Br1 Cs1 F2 [P63/mmc, #194]; BLYP (remark: doubtful: it relaxed to a cell whose proportions differ from the given one's by over 8%); electron effective mass 1.28 m_e
ordered Sc0.4In0.4Al0.2N [R-3m, #166]; DFT-PBEsol; formation energy -0.95 eV/atom
wurtzite GaP [P63mc, #186]; TASK; calculated band gap 2.28 eV [experiment: GaP (P63mc): band gap = 2.19 eV (nanostructure, film, 10 K, photoluminescence excitation)]
Au3 Ba2 Ga1 [Pmm2, #25]; DFT-r2SCAN; lowest optical phonon at the zone centre (negative if imaginary) 48.07 cm⁻¹
As3 Cd3 Ga1 In2 S3 [Cm, #8]; DFT-PBEsol; calculated band gap 0.20 eV
Ba5 P4 [Cmce, #64], +1.5% biaxial strain in the (001) plane; DFT-PBEsol; volume 31.9 Å³/atom [experiment: unstrained Ba5 P4 (Pnma): volume = 32.10 Å³/atom (diffraction)]
Ru5Ir [P-62m]; DFT-PBEsol; resistivity times mean free path, ρλ (along c) 4.533 10⁻¹⁶ Ω m²; Poisson's ratio (Hill average) 0.246; longitudinal speed of sound in a polycrystal 6.712 km/s; transverse speed of sound in a polycrystal 3.897 km/s; elastic Debye temperature 541.6 K
Ba1 S3 Zr1 [R-3c, #167]; r2SCAN+D3(BJ)-ATM; formation energy -2.22 eV/atom
RbSiH2 [C2]; DFT-r2SCAN; formation energy -0.17 eV/atom
Ca2CdZnSe2S2 [C2]; DFT-HSE06; calculated smallest direct gap 2.870 eV; hole mass (harmonic mean over directions) 2.284 m_e; shear modulus (Hill average) 9.69 GPa; Young's modulus (Hill average) 27.18 GPa; Poisson's ratio (Hill average) 0.402; longitudinal speed of sound in a polycrystal 4.115 km/s
ZrMnCoGe [F-43m]; B3PW91; calculated band gap 1.48 eV
S1 Se1 Sn6 Te4 [P3m1, #156], on the lattice of Ge6SSeTe4; rVV10; mean distance to the nearest neighbour 2.984 Å; mean distance from the Sn site to its first shell of neighbours 2.984 Å